Computed values

[r2SCAN] SiGe (Pmma): Hill-averaged shear modulus G_H = 62.80 GPa, aggregate Young's modulus Y (VRH) = 151.3 GPa, energy difference ΔE with respect to the zincblende phase = -4.01 meV atom⁻¹, ν_VRH = 0.205, theoretical Vickers hardness (H_v, empirical model) = 9.483 GPa
[BEEF-vdW] Ca3MgO4 (Cmmm), +1.6% uniaxial strain along [001], other dimensions held: strain energy per atom = 1.883 meV atom⁻¹, uniaxial stress σ (positive in tension) = 3.122 GPa
[MS1] PdAl (P2_13), (001)-plane biaxial strain: +2%: electronic density of states near the Fermi level (within about 0.2 eV) = 0.255 states/eV per atom, strain energy per atom = 9.666 meV atom⁻¹, average of the two in-plane principal stresses (tension taken as positive) = 5.351 GPa
[PET-OMAD-S (machine-learned potential)] α-calcium difluoride, fluorite (C1) input geometry: volume = 13.3 Å3/atom [experimental value: volume 13.59 Å³/atom (diffraction)]